DFT-r2SCAN run on B2 YRh [Pm-3m, No. 221], at 2 GPa (remark: doubtful) finished: near-Fermi-level density of states (DOS, window half-width ≈ 0.2 eV) = 0.488 states/eV per atom, ⟨vF⟩ = 5.288 10⁵ m/s
revPBE run on MgLi [Pm-3m], on the lattice of MgAg finished: near-Fermi-level density of states (DOS, window half-width ≈ 0.2 eV) = 0.406 states/eV per atom, ⟨vF⟩ = 9.271 10⁵ m/s
DFT-r2SCAN run on hcp Pd [P6_3/mmc, No. 194] (remark: doubtful) finished: near-Fermi-level density of states (DOS, window half-width ≈ 0.2 eV) = 2.226 states/eV per atom
revPBE+D3(BJ) run on AuHg3 [Pm-3m, No. 221] finished: near-Fermi-level density of states (DOS, window half-width ≈ 0.2 eV) = 0.381 states/eV per atom
DFT-PBE run on WMo2AlN4 [Cm, No. 8], +2.25% biaxial strain in the (001) plane finished: near-Fermi-level density of states (DOS, window half-width ≈ 0.2 eV) = 0.375 states/eV per atom, E_strain = 8.602 meV per atom, average in-plane stress (tensile positive) = 4.739 GPa
DFT-PBEsol run on CuNiSeTe [R3m, No. 160], at 8 GPa finished: near-Fermi-level density of states (DOS, window half-width ≈ 0.2 eV) = 0.585 states/eV per atom, ⟨vF⟩ = 5.798 10⁵ m/s
DFT (LDA) run on NiAg [P63/mmc] (remark: doubtful) finished: near-Fermi-level density of states (DOS, window half-width ≈ 0.2 eV) = 0.976 states/eV per atom, spin polarisation in the vicinity of the Fermi level = -19.49 %
RPBE run on Pt3Zn3Al2 [R3m, No. 160] finished: near-Fermi-level density of states (DOS, window half-width ≈ 0.2 eV) = 0.308 states/eV per atom
DFT (LDA) run on Ti2Nb2CN3 [I4/mmm, No. 139], +3.6% shear strain between [110] and [001] finished: near-Fermi-level density of states (DOS, window half-width ≈ 0.2 eV) = 0.407 states/eV per atom, E_strain = 6.432 meV per atom, shear stress τ = 5.679 GPa
DFT (LDA) run on TaVCrC [P-3m1, No. 164], at 12 GPa finished: near-Fermi-level density of states (DOS, window half-width ≈ 0.2 eV) = 0.673 states/eV per atom
DFT-r2SCAN run on α-Co [P6_3/mmc, No. 194] finished: near-Fermi-level density of states (DOS, window half-width ≈ 0.2 eV) = 0.728 states/eV per atom, spin polarisation in the vicinity of the Fermi level = -68.56 %, maximum atom-resolved spin moment = 1.897 μ_B; vs experimental value: ordered moment 1.71 μB (powder, for Co)
WC run on Ti2HfCN2 [P3m1, No. 156], +2% biaxial strain in the (0001) plane finished: near-Fermi-level density of states (DOS, window half-width ≈ 0.2 eV) = 0.367 states/eV per atom
r2SCAN+D3(BJ) run on CuInSn [I4mm] finished: near-Fermi-level density of states (DOS, window half-width ≈ 0.2 eV) = 0.389 states/eV per atom, ⟨vF⟩ = 11.50 10⁵ m/s
DFT-PBE run on InTe2 [P-3m1], -2% biaxial strain in the (001) plane finished: near-Fermi-level density of states (DOS, window half-width ≈ 0.2 eV) = 0.598 states/eV per atom, E_strain = 5.130 meV per atom, average in-plane stress (tensile positive) = -1.272 GPa
DFT-r2SCAN run on MgSiAs2 [P3m1, No. 156] finished: near-Fermi-level density of states (DOS, window half-width ≈ 0.2 eV) = 0.125 states/eV per atom
DFT-PBEsol run on ordered Hf0.25Zr0.75Si [Pmm2, No. 25], on the lattice of HfTi3Si4 finished: near-Fermi-level density of states (DOS, window half-width ≈ 0.2 eV) = 0.383 states/eV per atom
DFT-PBE run on TiWC [P3m1, No. 156] finished: near-Fermi-level density of states (DOS, window half-width ≈ 0.2 eV) = 0.327 states/eV per atom, ⟨vF⟩ = 2.187 10⁵ m/s
optB88-vdW run on BaPd5 [P6/mmm], +6.75% shear strain between [11-20] and [1-100] finished: near-Fermi-level density of states (DOS, window half-width ≈ 0.2 eV) = 0.858 states/eV per atom
LDA (VWN) run on SnSe2 [P-3m1, No. 164], on the lattice of PtSe2 finished: near-Fermi-level density of states (DOS, window half-width ≈ 0.2 eV) = 0.336 states/eV per atom
DFT (LDA) run on Zr2WHfSi4 [Pm, No. 6] finished: near-Fermi-level density of states (DOS, window half-width ≈ 0.2 eV) = 0.497 states/eV per atom
DFT (LDA) run on L12 Pt3In [Pm-3m] finished: near-Fermi-level density of states (DOS, window half-width ≈ 0.2 eV) = 0.785 states/eV per atom, ⟨vF⟩ = 3.802 10⁵ m/s
DFT (LDA) run on ordered W0.25Mo0.75N [P-6m2, No. 187] finished: near-Fermi-level density of states (DOS, window half-width ≈ 0.2 eV) = 0.350 states/eV per atom, shear modulus (VRH average) = 240.0 GPa, isotropic Young's modulus in the Voigt–Reuss–Hill (VRH) scheme = 600.9 GPa, second-order elastic constant C11 = 678.3 GPa, second-order elastic constant C12 = 248.8 GPa, second-order elastic constant C13 = 238.9 GPa
AM05 run on ordered Ta0.25Nb0.75N [Pmm2, No. 25], -1.5% biaxial strain in the (001) plane finished: near-Fermi-level density of states (DOS, window half-width ≈ 0.2 eV) = 0.198 states/eV per atom
DFT-PBE run on LaNi3Pb2 [P6/mmm, No. 191], at 3 GPa finished: near-Fermi-level density of states (DOS, window half-width ≈ 0.2 eV) = 1.098 states/eV per atom
DFT-PBEsol run on VMoGeSi3 [Amm2, No. 38] finished: near-Fermi-level density of states (DOS, window half-width ≈ 0.2 eV) = 0.361 states/eV per atom
DFT-r2SCAN run on FePtNi2 [P-3m1, No. 164] finished: near-Fermi-level density of states (DOS, window half-width ≈ 0.2 eV) = 1.091 states/eV per atom, ⟨vF⟩ = 3.048 10⁵ m/s, spin polarisation in the vicinity of the Fermi level = -70.85 %, maximum atom-resolved spin moment = 3.044 μ_B
revPBE run on TiSSe, freestanding sheet, +1.2% uniaxial strain in its plane, at right angles to a shortest lattice vector (remark: doubtful) finished: near-Fermi-level density of states (DOS, window half-width ≈ 0.2 eV) = 0.144 states/eV per atom
DFT-PBE run on PbSi2CGe2 [P3m1, No. 156], on the lattice of SnSi2CGe2 finished: near-Fermi-level density of states (DOS, window half-width ≈ 0.2 eV) = 0.282 states/eV per atom
DFT-r2SCAN run on Ir2Cu [I4/mcm, No. 140] finished: near-Fermi-level density of states (DOS, window half-width ≈ 0.2 eV) = 1.219 states/eV per atom
DFT-PBEsol run on Pt2Ti2GeSi3 [Pm], on the lattice of Pt2Ni2GeSi3 finished: near-Fermi-level density of states (DOS, window half-width ≈ 0.2 eV) = 0.526 states/eV per atom
DFT-r2SCAN run on PdIn [P-3m1, No. 164] finished: near-Fermi-level density of states (DOS, window half-width ≈ 0.2 eV) = 0.376 states/eV per atom
LDA (VWN) run on HfSnP2I2 [Pm, No. 6] finished: near-Fermi-level density of states (DOS, window half-width ≈ 0.2 eV) = 0.351 states/eV per atom